C16H14S2 (P-1): theory against experiment

Volume: calculated: r²SCAN+rVV10 8.97 Å³/atom | measured: 10.03 Å³/atom (173 K, diffraction)